Relaxed structures from a DFT study of interstitial W in Sb2Te3 (R-3m)

They can include metastable forms and reference structures, such as a clean host or a free molecule. Learned potentials proposed many of the starting structures, and made any amorphous part.

A periodic cell (Sb38Te57W, charge -2, net moment 2 μB), relaxed in r2SCAN+rVV10:
96
Lattice="-4.2864 9.8991 -10.3073 -15.0026 3.7122 0 -4.2864 12.3739 10.3073" pbc="T T T"
Sb -8.589 12.329 -8.459
Sb -17.2 12.302 -8.371
Sb -12.864 12.292 -8.361
Te -6.5 11.097 -6.757
Te -4.313 7.384 -6.727
Te -15.025 11.066 -6.72
Te -10.732 11.081 -6.746
Te -8.608 14.835 -6.712
Te -17.237 14.751 -6.607
Te -12.821 14.801 -6.595
Te -10.711 6.16 -3.751
Te -12.905 9.9 -3.758
Te -4.444 9.883 -3.766
Te -17.068 17.284 -3.825
Te -6.418 6.171 -3.691
Te -17.143 9.843 -3.67
Te -8.608 9.886 -3.741
Te -14.993 13.549 -3.686
Te -6.535 13.531 -3.676
Te -10.722 13.587 -3.655
Te -12.794 17.27 -3.714
Te -8.586 17.31 -3.687
Sb -10.7 8.661 -2.146
Sb -15.051 16.071 -2.06
Sb -6.397 16.081 -2.071
Sb -17.214 19.706 -2.127
Sb -12.889 19.774 -2.078
Sb -12.826 4.946 -2.022
Sb -4.274 4.945 -1.965
Sb -8.576 4.981 -1.98
Sb -14.966 8.669 -2.021
Sb -6.404 8.663 -2.049
Sb -17.081 12.302 -1.965
Sb -12.882 12.339 -1.981
Sb -8.588 12.339 -1.973
Sb -19.356 15.98 -2.04
Sb -10.705 16.058 -1.977
Sb -8.569 19.805 -2.014
Te -10.736 3.582 -0.17
Te -15.109 11.152 -0.156
Te -6.32 11.165 -0.131
Te -17.15 14.817 -0.069
Te -19.289 18.519 -0.079
Te -15.003 18.536 -0.105
Te -10.725 18.55 -0.072
Te -21.431 22.238 -0.077
Te -17.17 22.239 -0.067
Te -12.866 22.255 -0.064
Te -2.136 3.692 -0.031
Te -6.475 3.764 -0.004
Te -4.311 7.408 -0.018
Te -8.738 7.505 0.045
Te -10.751 10.961 0.042
Te -12.86 14.792 -0.035
Te -8.583 14.78 0.008
Te -12.793 7.446 0.059
W -10.748 8.639 1.805
Sb -12.884 17.302 1.847
Sb -15.057 20.975 1.843
Sb -14.984 6.183 1.945
Sb -6.485 13.598 1.902
Sb -17.202 17.265 1.865
Sb -8.614 17.28 1.871
Sb -19.322 20.956 1.862
Sb -10.749 21.018 1.882
Sb -10.761 5.955 2.043
Sb -6.511 6.169 1.968
Sb -17.219 9.848 1.982
Sb -4.306 9.874 1.954
Sb -8.41 9.987 2.009
Sb -15.011 13.62 1.955
Sb -10.738 13.551 1.957
Sb -13.077 9.95 2.076
Te -12.884 19.76 3.543
Te -17.154 12.358 3.629
Te -19.265 16.071 3.604
Te -15.012 16.067 3.568
Te -10.731 16.083 3.569
Te -6.44 16.053 3.579
Te -17.16 19.75 3.558
Te -15.104 8.532 3.733
Te -6.401 8.654 3.707
Te -12.863 12.436 3.725
Te -8.557 12.413 3.695
Te -10.58 8.742 4.366
Te -15.051 10.949 6.509
Te -6.408 11.141 6.599
Te -10.728 11.227 6.59
Te -8.578 14.846 6.646
Te -17.15 14.878 6.601
Te -12.837 14.925 6.65
Te -19.279 18.55 6.594
Sb -10.709 13.624 8.333
Sb -6.394 13.605 8.286
Sb -14.99 13.704 8.304
Te -19.273 16.075 10.254

A periodic cell (Sb38Te57W, charge -1, net moment 1 μB), relaxed in r2SCAN+rVV10:
96
Lattice="-4.2864 9.8991 -10.3073 -15.0026 3.7122 0 -4.2864 12.3739 10.3073" pbc="T T T"
Sb -17.201 12.302 -8.36
Sb -12.867 12.283 -8.372
Sb -8.589 12.322 -8.434
Te -4.305 7.375 -6.714
Te -15.012 11.069 -6.718
Te -10.726 11.078 -6.737
Te -6.5 11.091 -6.744
Te -8.605 14.821 -6.706
Te -17.219 14.753 -6.6
Te -12.828 14.783 -6.618
Te -12.912 9.9 -3.758
Te -17.082 17.278 -3.791
Te -10.719 6.159 -3.733
Te -6.418 6.161 -3.673
Te -17.126 9.839 -3.661
Te -8.597 9.881 -3.737
Te -4.453 9.881 -3.749
Te -6.523 13.541 -3.68
Te -14.986 13.555 -3.677
Te -10.719 13.58 -3.65
Te -12.78 17.253 -3.671
Te -8.579 17.307 -3.672
Sb -10.703 8.679 -2.172
Sb -6.394 16.077 -2.062
Sb -17.192 19.714 -2.108
Sb -12.831 4.929 -2.009
Sb -8.578 4.961 -1.975
Sb -14.985 8.665 -2.025
Sb -6.392 8.651 -2.037
Sb -17.09 12.311 -1.958
Sb -12.886 12.34 -1.98
Sb -8.57 12.344 -1.978
Sb -19.358 15.98 -2.023
Sb -10.691 16.038 -1.957
Sb -15.039 16.069 -2.038
Sb -12.876 19.766 -2.047
Sb -8.572 19.796 -1.991
Sb -4.274 4.926 -1.949
Te -10.728 3.554 -0.165
Te -15.122 11.161 -0.151
Te -6.319 11.167 -0.127
Te -17.158 14.816 -0.059
Te -19.274 18.521 -0.076
Te -14.995 18.532 -0.092
Te -10.714 18.534 -0.056
Te -21.425 22.234 -0.064
Te -17.151 22.227 -0.068
Te -12.86 22.242 -0.059
Te -6.465 3.747 -0.02
Te -2.129 3.684 -0.023
Te -4.303 7.405 -0.02
Te -12.856 14.787 -0.028
Te -8.566 14.776 0.006
Te -12.781 7.464 0.114
Te -8.748 7.525 0.093
Te -10.738 10.966 0.059
W -10.74 8.692 1.849
Sb -6.457 13.602 1.925
Sb -17.187 17.278 1.873
Sb -12.883 17.287 1.875
Sb -8.606 17.265 1.889
Sb -19.311 20.961 1.87
Sb -15.04 20.97 1.866
Sb -10.744 21.006 1.897
Sb -10.763 5.967 2.005
Sb -14.981 6.172 1.965
Sb -6.517 6.182 1.996
Sb -17.218 9.835 1.976
Sb -4.283 9.872 1.954
Sb -8.369 9.989 2.028
Sb -10.735 13.541 1.956
Sb -15.023 13.616 1.95
Sb -13.113 9.955 2.076
Te -17.153 12.352 3.63
Te -19.254 16.067 3.604
Te -15.008 16.067 3.578
Te -10.722 16.07 3.581
Te -6.425 16.059 3.595
Te -17.153 19.751 3.57
Te -12.874 19.75 3.56
Te -15.107 8.532 3.748
Te -6.385 8.629 3.726
Te -12.874 12.443 3.713
Te -8.536 12.425 3.701
Te -10.603 8.71 4.357
Te -15.032 10.967 6.527
Te -6.401 11.13 6.612
Te -10.707 11.217 6.614
Te -8.566 14.846 6.65
Te -17.144 14.876 6.631
Te -19.274 18.543 6.608
Te -12.838 14.926 6.663
Sb -6.393 13.593 8.295
Sb -14.984 13.656 8.319
Sb -10.7 13.638 8.351
Te -19.272 16.072 10.269

A periodic cell (Sb38Te57W), relaxed in r2SCAN+rVV10:
96
Lattice="-4.2864 9.8991 -10.3073 -15.0026 3.7122 0 -4.2864 12.3739 10.3073" pbc="T T T"
Sb -8.568 12.337 -8.374
Sb -17.185 12.31 -8.343
Sb -12.859 12.293 -8.34
Te -4.296 7.376 -6.661
Te -15.02 11.073 -6.675
Te -10.734 11.083 -6.679
Te -6.488 11.095 -6.662
Te -8.596 14.815 -6.651
Te -17.222 14.752 -6.553
Te -12.816 14.772 -6.56
Te -10.714 6.147 -3.769
Te -12.889 9.88 -3.772
Te -8.618 9.868 -3.772
Te -17.102 17.243 -3.772
Te -6.405 6.15 -3.703
Te -17.113 9.84 -3.681
Te -4.446 9.851 -3.747
Te -14.977 13.546 -3.698
Te -6.536 13.509 -3.685
Te -10.718 13.579 -3.693
Te -12.751 17.263 -3.695
Te -8.554 17.304 -3.701
Sb -10.728 8.644 -2.196
Sb -6.407 16.064 -2.055
Sb -17.186 19.731 -2.102
Sb -12.841 4.917 -2.015
Sb -8.581 4.932 -2.004
Sb -4.285 4.926 -1.953
Sb -6.429 8.641 -2.045
Sb -15.002 8.655 -2.021
Sb -17.125 12.312 -1.965
Sb -12.894 12.349 -2.012
Sb -8.594 12.325 -1.999
Sb -19.379 15.969 -2.009
Sb -10.667 16.034 -1.96
Sb -15.011 16.067 -2.033
Sb -12.859 19.779 -2.043
Sb -8.574 19.792 -1.994
Te -10.721 3.538 -0.161
Te -15.135 11.173 -0.148
Te -6.333 11.16 -0.124
Te -17.145 14.825 -0.055
Te -19.272 18.516 -0.07
Te -14.992 18.532 -0.081
Te -10.708 18.539 -0.051
Te -21.423 22.227 -0.067
Te -17.149 22.221 -0.053
Te -6.457 3.748 -0.003
Te -2.121 3.689 -0.003
Te -4.325 7.42 -0.017
Te -12.846 14.788 -0.024
Te -8.562 14.772 -0.003
Te -12.857 22.25 -0.035
Te -12.769 7.461 0.146
Te -8.735 7.477 0.125
Te -10.765 10.946 0.121
W -10.743 8.631 1.899
Sb -17.159 17.296 1.898
Sb -12.866 17.305 1.913
Sb -8.587 17.278 1.92
Sb -19.295 20.972 1.901
Sb -15.02 20.991 1.915
Sb -10.736 5.909 2.037
Sb -14.966 6.184 2.01
Sb -6.502 6.191 2.018
Sb -17.205 9.844 1.991
Sb -4.265 9.872 1.986
Sb -8.389 9.999 2.03
Sb -15.011 13.617 1.97
Sb -10.724 13.553 1.988
Sb -6.425 13.606 1.972
Sb -10.728 21.021 1.952
Sb -13.097 9.987 2.065
Te -15.004 16.075 3.62
Te -10.717 16.087 3.62
Te -6.428 16.065 3.636
Te -17.156 19.757 3.619
Te -12.871 19.762 3.628
Te -6.376 8.643 3.748
Te -17.151 12.36 3.675
Te -8.551 12.432 3.74
Te -19.26 16.078 3.651
Te -15.098 8.562 3.77
Te -12.88 12.433 3.755
Te -10.662 8.675 4.358
Te -15.022 10.985 6.514
Te -6.401 11.133 6.585
Te -10.699 11.236 6.606
Te -17.136 14.88 6.611
Te -12.837 14.902 6.626
Te -8.566 14.856 6.631
Te -19.281 18.54 6.59
Sb -14.995 13.628 8.309
Sb -6.408 13.595 8.287
Sb -10.703 13.644 8.359
Te -19.274 16.074 10.28

A periodic cell (Sb38Te57W, charge -1, net moment 1 μB), relaxed in r2SCAN+rVV10:
96
Lattice="-4.2864 9.8991 -10.3073 -15.0026 3.7122 0 -4.2864 12.3739 10.3073" pbc="T T T"
Sb -17.183 12.319 -8.351
Sb -12.859 12.313 -8.353
Sb -8.569 12.339 -8.404
Te -4.296 7.379 -6.679
Te -15.02 11.087 -6.686
Te -10.732 11.094 -6.692
Te -6.487 11.093 -6.686
Te -8.595 14.82 -6.669
Te -17.225 14.76 -6.563
Te -12.817 14.788 -6.573
Te -10.719 6.148 -3.786
Te -12.899 9.888 -3.791
Te -8.612 9.879 -3.776
Te -4.444 9.861 -3.765
Te -17.069 17.272 -3.81
Te -6.413 6.155 -3.712
Te -17.127 9.845 -3.696
Te -6.531 13.518 -3.695
Te -14.993 13.552 -3.707
Te -10.725 13.574 -3.69
Te -12.767 17.253 -3.717
Te -8.572 17.299 -3.702
Sb -10.735 8.645 -2.181
Sb -6.429 8.645 -2.053
Sb -6.419 16.056 -2.056
Sb -17.189 19.733 -2.111
Sb -12.873 19.768 -2.06
Sb -12.844 4.931 -2.021
Sb -8.591 4.942 -2.006
Sb -4.288 4.927 -1.966
Sb -14.997 8.655 -2.031
Sb -17.117 12.303 -1.968
Sb -12.898 12.334 -2.008
Sb -8.596 12.316 -1.992
Sb -19.362 15.973 -2.043
Sb -10.694 16.031 -1.977
Sb -15.026 16.059 -2.047
Sb -8.58 19.796 -2.005
Te -10.727 3.563 -0.165
Te -15.127 11.16 -0.15
Te -6.324 11.162 -0.135
Te -17.148 14.82 -0.059
Te -19.276 18.516 -0.069
Te -14.993 18.533 -0.081
Te -10.714 18.537 -0.059
Te -21.43 22.235 -0.071
Te -17.154 22.23 -0.062
Te -12.86 22.242 -0.053
Te -2.125 3.691 -0.022
Te -6.461 3.756 -0.009
Te -4.321 7.418 -0.022
Te -12.851 14.784 -0.027
Te -8.564 14.769 0.006
Te -12.782 7.463 0.089
Te -8.726 7.479 0.066
Te -10.765 10.97 0.06
W -10.742 8.649 1.829
Sb -6.437 13.604 1.944
Sb -17.164 17.285 1.89
Sb -12.867 17.298 1.894
Sb -8.586 17.276 1.905
Sb -19.299 20.974 1.882
Sb -15.024 20.992 1.895
Sb -10.726 21.017 1.921
Sb -10.737 5.951 2.032
Sb -14.969 6.181 2.002
Sb -6.501 6.193 1.993
Sb -17.201 9.843 1.981
Sb -4.274 9.878 1.971
Sb -8.389 9.997 2.007
Sb -15.004 13.608 1.969
Sb -10.72 13.551 1.976
Sb -13.083 9.968 2.073
Te -19.256 16.073 3.646
Te -15.002 16.068 3.613
Te -10.715 16.08 3.615
Te -6.427 16.062 3.624
Te -17.157 19.76 3.601
Te -12.868 19.765 3.609
Te -6.394 8.647 3.74
Te -17.155 12.352 3.661
Te -8.555 12.417 3.732
Te -15.1 8.556 3.77
Te -12.874 12.426 3.751
Te -10.601 8.71 4.336
Te -15.032 10.979 6.521
Te -6.409 11.133 6.576
Te -10.709 11.225 6.582
Te -17.144 14.876 6.598
Te -12.842 14.893 6.621
Te -8.577 14.85 6.615
Te -19.285 18.54 6.576
Sb -15.005 13.647 8.313
Sb -10.715 13.632 8.34
Sb -6.419 13.596 8.282
Te -19.278 16.079 10.264

A periodic cell (Sb20Te30W), relaxed in r2SCAN+rVV10 with forces of up to 0.11 eV/Å left:
51
Lattice="10.7161 -3.7122 0 -4.2864 2.4748 -10.3073 0 14.8487 0" pbc="T T T"
Te 4.257 2.52 -10.274
Te -2.143 6.183 -10.285
Te -4.265 9.972 -10.297
Te 2.056 13.635 -10.233
Sb 4.065 12.432 -8.535
Sb 6.461 1.097 -8.362
Sb -2.152 8.48 -8.421
Sb 0.002 4.842 -8.334
Sb 4.355 5.066 -8.33
Sb 2.192 8.669 -8.294
Sb -0.26 12.387 -8.264
Sb -2.204 15.749 -8.335
Sb 2.171 1.294 -8.248
Sb 6.775 8.972 -8.135
Te 4.295 0.032 -6.651
Te -2.144 3.582 -6.717
Te 6.433 3.708 -6.673
Te -0.025 7.398 -6.673
Te 2.063 11.229 -6.676
Te 2.157 3.747 -6.63
Te 4.292 7.514 -6.622
Te 6.433 11.401 -6.382
W -1.849 13.766 -6.373
Te -2.091 11.033 -6.279
Te 0.337 15.08 -5.972
Te -0.003 9.846 -3.792
Te 4.278 9.832 -3.84
Te 2.201 13.566 -3.757
Te 6.44 -1.2 -3.682
Te 4.287 2.407 -3.745
Te 2.12 6.096 -3.745
Te 6.404 6.162 -3.682
Te 8.516 9.882 -3.702
Te 8.558 2.501 -3.631
Te -0.01 2.588 -3.574
Sb 4.321 12.324 -2.155
Sb 2.186 8.582 -2.112
Sb 0.024 12.265 -2.085
Sb 2.147 1.206 -2.044
Sb 4.244 4.922 -2.009
Sb 8.532 4.935 -1.982
Sb 8.61 -2.411 -1.864
Sb 6.349 1.216 -1.903
Sb -0.054 5.081 -1.881
Sb 6.317 8.554 -1.901
Te 2.116 11.055 -0.24
Te 4.246 7.349 -0.147
Te 8.533 7.492 -0.062
Te 10.657 11.136 -0.088
Te 4.267 -0.055 -0.008
Te 6.425 3.738 -0.01

A periodic cell (Sb20Te30W, charge -2, net moment 2 μB), relaxed in r2SCAN+rVV10 with forces of up to 0.10 eV/Å left:
51
Lattice="10.7161 -3.7122 0 -4.2864 2.4748 -10.3073 0 14.8487 0" pbc="T T T"
Te 4.282 2.425 -10.303
Te -0.056 2.5 -10.259
Te -2.161 6.234 -10.268
Te 2.155 6.245 -10.306
Te 6.376 13.508 -10.28
Te -2.215 13.599 -10.248
Sb -0.198 12.395 -8.482
Sb 2.145 1.119 -8.357
Sb 4.279 4.749 -8.386
Sb 6.431 1.112 -8.335
Sb 0.028 5.067 -8.332
Sb -2.12 8.685 -8.291
Sb 4.128 12.099 -8.286
Sb -2.168 16.082 -8.281
Sb 6.138 8.735 -8.18
Sb 2.482 8.972 -8.157
Te 4.272 -0.118 -6.701
Te 2.138 3.695 -6.662
Te 6.379 3.667 -6.657
Te -0.012 14.854 -6.658
Te -2.14 3.715 -6.638
Te -0.033 7.517 -6.613
Te -2.254 11.236 -6.624
Te 4.197 7.357 -6.466
W 4.472 10.168 -6.384
Te 2.056 11.543 -6.258
Te 6.74 11.39 -5.974
Te 6.385 6.134 -3.792
Te -0.013 9.831 -3.837
Te -0.017 2.411 -3.721
Te 8.528 2.356 -3.741
Te 2.113 6.144 -3.689
Te 8.604 9.829 -3.735
Te 4.239 9.875 -3.699
Te 2.108 13.682 -3.655
Te 6.423 -1.151 -3.565
Te 4.255 2.438 -3.625
Sb 8.583 4.922 -2.117
Sb 6.443 8.583 -2.064
Sb -0.007 12.354 -2.103
Sb 8.547 -2.444 -2
Sb 4.252 4.929 -1.971
Sb -0.064 4.966 -2.006
Sb 2.027 1.2 -1.879
Sb 6.349 1.346 -1.861
Sb 2.019 8.58 -1.922
Sb 4.305 12.386 -1.852
Te 8.533 7.335 -0.247
Te 10.65 3.668 -0.146
Te 4.22 7.442 -0.078
Te 6.333 11.114 -0.086

A periodic cell (Sb20Te30W, charge -1, net moment 1 μB), relaxed in r2SCAN+rVV10:
51
Lattice="10.7161 -3.7122 0 -4.2864 2.4748 -10.3073 0 14.8487 0" pbc="T T T"
Te -0.073 2.451 -10.281
Te -2.175 6.218 -10.252
Te 6.421 6.22 -10.282
Te 2.129 6.26 -10.264
Te 6.381 -1.193 -10.177
Te 4.229 2.464 -10.227
Te 4.223 9.915 -10.235
Sb -0.139 12.405 -8.509
Sb 4.21 12.489 -8.416
Sb 2.146 1.21 -8.253
Sb 6.432 1.283 -8.28
Sb 0.014 4.929 -8.301
Sb 4.302 4.952 -8.322
Sb -2.109 8.619 -8.251
Sb 2.082 8.667 -8.285
Sb 6.275 8.773 -8.35
Sb -2.262 16.116 -8.312
Te 6.263 11.225 -6.668
Te 4.267 0.032 -6.598
Te -2.177 3.734 -6.607
Te 2.123 3.717 -6.581
Te 4.22 7.503 -6.616
Te 1.896 11.315 -6.603
Te -0.093 14.658 -6.551
Te 6.404 3.834 -6.544
Te -0.083 7.359 -6.544
Te -2.056 11.266 -6.468
W -0.075 12.38 -4.807
Te 0.026 9.784 -3.855
Te 8.359 9.983 -3.94
Te 2.16 13.697 -3.785
Te 4.271 2.416 -3.658
Te -0.046 2.473 -3.658
Te 2.131 6.148 -3.672
Te 6.422 6.158 -3.711
Te 4.254 9.923 -3.688
Te 6.417 -1.228 -3.625
Te 8.518 2.45 -3.629
Sb -0.064 12.421 -2.116
Sb 8.505 -2.46 -1.982
Sb 8.537 4.948 -1.972
Sb 4.242 4.969 -1.973
Sb 6.411 8.638 -2.031
Sb 2.153 8.695 -1.972
Sb 2.064 1.317 -1.946
Sb 6.349 1.264 -1.89
Sb -0.043 4.996 -1.943
Sb 4.257 12.37 -1.947
Te 4.269 7.41 -0.076
Te 2.023 11.187 -0.108
Te 6.36 11.164 -0.054

A periodic cell (Sb20Te30W, charge -1, net moment 1 μB), relaxed in r2SCAN+rVV10 with forces of up to 0.12 eV/Å left:
51
Lattice="10.7161 -3.7122 0 -4.2864 2.4748 -10.3073 0 14.8487 0" pbc="T T T"
Te 4.302 2.437 -10.257
Te -2.132 13.692 -10.302
Te -2.137 6.247 -10.176
Te 2.197 13.618 -10.196
Te -0.004 2.554 -10.074
Sb 6.514 1.334 -8.408
Sb 2.176 8.534 -8.444
Sb 6.489 8.693 -8.398
Sb 4.221 12.338 -8.433
Sb 4.293 4.972 -8.32
Sb -2.125 8.654 -8.298
Sb -0.011 12.368 -8.293
Sb 2.093 1.316 -8.223
Sb -0.06 4.993 -8.212
Sb -2.198 16.116 -8.188
Te 4.277 7.428 -6.677
Te 2.113 11.018 -6.742
Te 4.303 0.001 -6.609
Te 6.418 3.744 -6.619
Te 0.007 7.522 -6.569
Te 6.42 11.102 -6.607
Te -2.161 11.19 -6.588
Te -0.072 14.906 -6.571
Te -2.158 3.789 -6.486
Te 2.117 3.79 -6.517
Te 1.779 13.371 -4.36
Te 4.18 2.567 -3.953
Te 6.478 -1.513 -3.944
W 3.988 -0.218 -3.926
Te 8.551 2.404 -3.689
Te -0.035 9.887 -3.662
Te 0.037 2.396 -3.637
Te 2.159 6.235 -3.628
Te 6.401 6.2 -3.63
Te 8.559 9.877 -3.646
Te 4.277 10.014 -3.593
Sb 6.054 0.903 -2.191
Sb 2.38 1.194 -2.078
Sb 8.501 4.829 -1.962
Sb -0.076 4.936 -2.013
Sb 2.112 8.776 -1.966
Sb -0.037 12.35 -2.04
Sb 4.373 12.671 -2.008
Sb 4.287 5.119 -1.909
Sb 6.395 8.781 -1.934
Sb 8.763 -2.512 -1.779
Te 0.043 -0.002 -0.042
Te 6.383 3.636 -0.017
Te 10.699 3.697 0.001
Te 4.261 7.436 -0.016
Te 8.589 7.392 -0.035

A periodic cell (Sb20Te30W, charge -1, net moment 1 μB), relaxed in r2SCAN+rVV10 with forces of up to 0.14 eV/Å left:
51
Lattice="10.7161 -3.7122 0 -4.2864 2.4748 -10.3073 0 14.8487 0" pbc="T T T"
Te 0.047 2.46 -10.297
Te 2.165 6.218 -10.291
Te -2.079 13.62 -10.267
Te 4.295 2.523 -10.215
Te 0.001 9.867 -10.19
Te 6.452 13.567 -10.24
Te 2.154 13.7 -10.049
Sb -2.079 8.567 -8.456
Sb 6.403 8.589 -8.362
Sb 6.435 1.248 -8.312
Sb 4.301 4.807 -8.282
Sb 0.029 4.942 -8.285
Sb 2.212 8.67 -8.303
Sb -0.02 12.38 -8.324
Sb 4.195 12.443 -8.259
Sb -2.101 16.143 -8.294
Sb 2.167 1.265 -8.221
Te -2.196 10.921 -6.739
Te 6.412 3.682 -6.587
Te -2.133 3.751 -6.586
Te 0.033 7.419 -6.643
Te 4.337 7.455 -6.615
Te 2.122 11.147 -6.574
Te 6.514 11.088 -6.602
Te 0.07 14.927 -6.558
Te 4.29 0.051 -6.533
Te 2.133 3.846 -6.489
Te -1.564 13.067 -4.359
W 7.057 10.695 -3.97
Te 6.48 -1.324 -3.76
Te 4.318 9.994 -3.808
Te 0.018 2.368 -3.704
Te 8.582 2.463 -3.654
Te 4.316 2.483 -3.627
Te 2.162 6.218 -3.64
Te 6.427 6.238 -3.609
Te 0.086 9.817 -3.583
Te 2.216 13.562 -3.633
Sb 8.384 -2.663 -2.12
Sb -0.041 4.862 -2.027
Sb 4.289 5.023 -1.968
Sb 8.507 5.031 -1.981
Sb 6.391 8.994 -2.037
Sb 2.1 1.242 -1.94
Sb 6.379 1.363 -1.88
Sb 0.058 12.329 -1.928
Sb 4.229 12.409 -1.931
Sb 2.051 8.573 -1.772
Te 2.147 3.619 -0.025
Te -0.003 7.366 -0.033
Te 8.565 7.498 -0.006

A periodic cell (Sb20Te30W, charge +1, net moment 3 μB), relaxed in HSE06:
51
Lattice="10.7161 -3.7122 0 -4.2864 2.4748 -10.3073 0 14.8487 0" pbc="T T T"
Te 2.14 6.185 -10.299
Te 4.281 9.894 -10.267
Sb 2.194 1.183 -8.457
Sb 6.451 1.082 -8.439
Sb -0.019 4.777 -8.387
Sb 4.213 4.998 -8.405
Sb 6.382 8.599 -8.382
Sb 2.176 8.747 -8.382
Sb -0.032 12.335 -8.392
Sb 4.27 12.333 -8.372
Sb -2.16 15.943 -8.416
Sb -2.161 8.543 -8.186
Te -0.004 14.819 -6.766
Te 4.276 0.012 -6.745
Te -2.161 3.633 -6.747
Te 2.082 3.708 -6.727
Te 4.236 7.439 -6.691
Te 6.39 11.145 -6.719
Te 2.115 11.171 -6.672
Te 6.383 3.662 -6.609
Te 0.018 7.387 -6.601
Te -2.223 11.354 -6.441
W -2.162 8.743 -5.443
Te -0.118 9.786 -3.788
Te 2.11 13.509 -3.767
Te 6.388 -1.223 -3.672
Te 4.265 2.43 -3.722
Te -0.023 2.492 -3.683
Te 8.596 2.656 -3.732
Te 2.207 6.136 -3.688
Te 6.529 6.112 -3.739
Te 4.316 9.819 -3.694
Te 8.566 10.008 -3.709
Sb -0.069 12.416 -2.166
Sb 4.194 12.316 -2.063
Sb 8.516 -2.43 -1.967
Sb 6.351 1.243 -2.012
Sb 2.087 1.253 -2.027
Sb 4.304 4.838 -2.019
Sb 0.083 4.916 -2.017
Sb 2.25 8.525 -1.97
Sb 6.433 8.664 -2.002
Sb 8.631 4.907 -1.845
Te 2.134 3.665 -0.198
Te 4.283 0.02 -0.092
Te 4.292 7.406 -0.123
Te 2.108 11.098 -0.06
Te 6.385 11.104 -0.05
Te -0.023 14.828 -0.071
Te 8.573 0.027 -0.029
Te 0 7.41 0

A periodic cell (Sb20Te30W, charge +1, net moment 1 μB), relaxed in HSE06:
51
Lattice="10.7161 -3.7122 0 -4.2864 2.4748 -10.3073 0 14.8487 0" pbc="T T T"
Te 2.142 6.172 -10.298
Te -4.279 9.881 -10.302
Te 4.255 9.898 -10.264
Sb 6.461 1.071 -8.446
Sb 2.185 1.198 -8.444
Sb -0.024 4.825 -8.384
Sb 4.222 4.983 -8.376
Sb 6.404 8.59 -8.359
Sb 2.183 8.742 -8.374
Sb -0.052 12.34 -8.382
Sb 4.271 12.325 -8.364
Sb -2.158 15.945 -8.407
Sb -2.144 8.539 -8.145
Te 0.005 14.823 -6.761
Te 4.297 0.044 -6.734
Te -2.162 3.651 -6.741
Te 2.079 3.702 -6.733
Te 4.226 7.463 -6.69
Te 2.091 11.175 -6.666
Te 6.39 11.153 -6.711
Te 6.39 3.673 -6.577
Te 0.067 7.345 -6.545
Te -2.235 11.366 -6.401
W -2.159 8.756 -5.464
Te -0.164 9.767 -3.813
Te 2.101 13.496 -3.785
Te 6.383 -1.237 -3.691
Te 4.285 2.419 -3.737
Te -0.034 2.483 -3.694
Te 8.593 2.683 -3.75
Te 2.23 6.118 -3.689
Te 6.503 6.125 -3.747
Te 4.313 9.816 -3.696
Te 8.559 10.033 -3.726
Sb -0.097 12.419 -2.206
Sb 4.203 12.318 -2.058
Sb 8.509 -2.415 -1.976
Sb 2.087 1.247 -2.047
Sb 6.361 1.23 -2.027
Sb 4.308 4.808 -2
Sb 0.081 4.932 -2.038
Sb 2.28 8.522 -1.966
Sb 6.454 8.633 -2.001
Sb 8.637 4.886 -1.83
Te 2.134 3.68 -0.217
Te 4.275 7.411 -0.154
Te 4.271 0.007 -0.108
Te 2.083 11.103 -0.072
Te 6.382 11.099 -0.064
Te -0.024 14.821 -0.078
Te 8.602 0.036 -0.018

A periodic cell (Sb20Te30W, charge -1, net moment 1 μB), relaxed in HSE06 with forces of up to 0.13 eV/Å left:
51
Lattice="10.7161 -3.7122 0 -4.2864 2.4748 -10.3073 0 14.8487 0" pbc="T T T"
Te 2.26 6.261 -10.245
Te 6.323 6.261 -10.239
W 4.269 7.433 -8.562
Sb 6.495 1.185 -8.417
Sb 1.941 8.802 -8.365
Sb 4.268 12.328 -8.369
Sb -2.158 16.133 -8.436
Sb 2.123 1.228 -8.337
Sb 4.353 4.733 -8.317
Sb 0.077 5.031 -8.347
Sb -2.215 8.719 -8.273
Sb 6.603 8.769 -8.273
Sb -0.007 12.401 -8.345
Te 4.284 -0.019 -6.758
Te -2.142 3.694 -6.74
Te 6.428 11.275 -6.657
Te -0.05 14.864 -6.706
Te 2.121 3.726 -6.632
Te 6.498 3.672 -6.597
Te -0.029 7.433 -6.622
Te 2.109 11.218 -6.626
Te -2.114 11.147 -6.548
Te 4.268 7.534 -6.04
Te -0.062 9.916 -3.902
Te 8.664 2.433 -3.782
Te 6.417 6.152 -3.837
Te 8.519 9.781 -3.783
Te 6.479 -1.147 -3.716
Te 4.3 2.452 -3.665
Te 2.18 6.125 -3.71
Te 0.033 2.538 -3.626
Te 4.289 9.941 -3.606
Te 2.115 13.639 -3.634
Sb 8.613 4.994 -2.284
Sb 6.46 1.212 -2.065
Sb 4.303 5.002 -2.071
Sb -0.076 12.357 -2.149
Sb 8.521 -2.394 -2.04
Sb -0.04 4.998 -1.98
Sb 2.196 8.68 -1.994
Sb 6.423 8.668 -2.016
Sb 2.123 1.291 -1.928
Sb 4.197 12.409 -1.888
Te 8.579 -0.183 -0.161
Te 4.118 7.514 -0.194
Te 2.195 11.202 -0.155
Te 10.688 11.093 -0.056
Te 4.332 0.069 -0.034
Te 2.173 3.76 -0.001
Te 8.559 7.263 -0.008
Te 6.426 11.122 -0.047
